DFT results

With Stillinger-Weber (force field), we obtain for hexagonal cadmium telluride (+1% biaxial (0001) strain at constant perpendicular cell length) (remark: without LO-TO splitting) a highest zone-center phonon of 200 cm⁻¹. In the lab, unstrained CdTe (F-43m) shows a highest zone-centre phonon of 141 cm⁻¹ (Raman scattering).